DFT results

formula, symmetry, system, method, remark, volume [Å³ per atom], observed
AlBTi3, "Pm-3m, #221", -, GGA-PBE, -, 16, -
B1 BaO, -, at p = 3 GPa, GGA-PBEsol, -, 20, -
AlInSb2, "P-4m2, #115", -, vdW-DF-cx, -, 33, -
CHfMoNb, "P-6m2, #187", -, r²SCAN, -, 15, -
HfTi3N4, Cmmm, -, GGA-PBEsol, -, 10, -
C2NbSi, "R3m, #160", -, PET-OMAD-S (machine-learned potential), -, 12, -
Nb, -, at p = 8 GPa, DFT-LDA, -, 16, Nb (Im-3m) at ambient pressure: volume = 17.98 Å³/atom (diffraction)
AgNCO, R3m, -, GGA-PBEsol, -, 15, -
rock-salt SnSb, Fm-3m, -, MS2, -, 28, volume = 28.79 Å³/atom (diffraction)
AgCuS, "Cmcm, #63", -, DFT-LDA, doubtful: it relaxed to a cell whose proportions differ from the given one's by over 8%, 16, volume = 18.00 Å³/atom (diffraction)
VNb, Pm-3m, -, r²SCAN, -, 16, -
c-BP, -, at p = 20 GPa, GGA-PBE, -, 11, BP (F-43m) at ambient pressure: volume = 11.68 Å³/atom (diffraction)
alpha-KHF2, I4/mcm, -, PET-MAD-S 1.6 (machine-learned potential), -, 13, volume = 13.68 Å³/atom (diffraction)
InTe, "Fm-3m, #225", -, GGA-PBE, -, 31, volume = 29.22 Å³/atom (diffraction)
In, I4/mmm, -, GGA-PBEsol, -, 26, volume = 25.49 Å³/atom (diffraction)
Ta, "Im-3m, #229", at p = 16 GPa, GGA-PBE, -, 17, Ta (Im-3m) at ambient pressure: volume = 18.01 Å³/atom (diffraction)
WMo, P21/m, -, GGA-PBEsol, -, 16, -
HfZr3Ni4Sn4, P-43m, -, DFT-LDA, -, 18, -
wurtzite MgS, "P6_3mc, #186", -, PET-OMAD-S (machine-learned potential), -, 23, MgS (Fm-3m): volume = 17.61 Å³/atom (diffraction)
rocksalt SSr, "Fm-3m, #225", at p = 6 GPa, PET-OMat-S (machine-learned potential), -, 25, SSr (Fm-3m) at ambient pressure: volume = 27.26 Å³/atom (diffraction)
B6Hf2Ti, "R-3m, #166", -, PET-OMAD-S (machine-learned potential), -, 9, -
L12 Ag3In, -, -, LAK, -, 21, volume = 17.79 Å³/atom (diffraction)
sphalerite (SZn), -, -, SevenNet-0 (machine-learned potential), -, 20, volume = 19.09 Å³/atom (diffraction)
LiF, Fm-3m, +1% uniaxial strain along [001], GGA-PBEsol, -, 8, unstrained LiF (Fm-3m): volume = 8.17 Å³/atom (diffraction)
AlCuPt, "P3m1, #156", -, SevenNet-0 (machine-learned potential), -, 14, -
B2 CuY, -, -, GGA-PBE, -, 21, -
IrRh, "P4/mmm, #123", -, r²SCAN, -, 14, -
AlB2-type HfB2, P6/mmm, -, GGA-PBE, -, 10, volume = 9.90 Å³/atom (diffraction)
hexagonal La2O2S, P-3m1, at 4 GPa, GGA-PBEsol, -, 19, La2O2S (P-3m1) at ambient pressure: volume = 19.70 Å³/atom (diffraction)
half-Heusler AsCoZr, -, -, DFT-LDA, -, 16, -
LaO3Y, "P3m1, #156", -, GGA-PBE, -, 15, -
RuIr, P-3m1, -, DFT-LDA, -, 13, -